DFT results

AM05 run on K2NiF4-type Ca2SiO4 (space group #139) finished: calculated maximum gap around the Fermi energy = 4.288 eV, calculated E_LUMO − E_HOMO = 4.288 eV
MS0 run on InGaAl2P4 (space group #121), tin atom occupying an aluminum lattice site, 1 in every 16 substituted finished: calculated maximum gap around the Fermi energy = 2.142 eV, calculated E_LUMO − E_HOMO = 0.000 eV
PBE0 run on Mg2Cd4Se5Te (space group #156), beryllium atom occupying a magnesium lattice site (next to 3 Se and 1 Te), 1 in every 8 substituted finished: calculated maximum gap around the Fermi energy = 1.797 eV, calculated E_LUMO − E_HOMO = 1.797 eV
r2SCAN meta-GGA run on Pb2CdSe3 (space group #164), neutral vacancy on the selenium sublattice (next to 6 Pb), 24-atom host supercell finished: calculated maximum gap around the Fermi energy = 0.403 eV, calculated E_LUMO − E_HOMO = 0.403 eV
HSE06 hybrid DFT run on Sr2SnO4 (space group #64), sulfur atom occupying an oxygen lattice site (4-fold site), 1 in every 16 substituted finished: calculated maximum gap around the Fermi energy = 3.589 eV, calculated E_LUMO − E_HOMO = 3.589 eV [experimental value: undoped Sr2SnO4 (Cmce): optical gap = 4.6 eV (roughly, at an unstated temperature, by optical absorption)]
GW (G0W0@r2SCAN) run on Sc7AlN8 (space group P2/m) finished: calculated maximum gap around the Fermi energy = 0.987 eV, calculated E_LUMO − E_HOMO = 0.987 eV
HSE06 hybrid DFT run on RbK2Bi (space group #225) finished: calculated maximum gap around the Fermi energy = 0.748 eV, calculated E_LUMO − E_HOMO = 0.748 eV
HSE06 hybrid DFT run on Sn5Ge5Si6 (space group P3m1) finished: calculated maximum gap around the Fermi energy = 0.282 eV, calculated E_LUMO − E_HOMO = 0.282 eV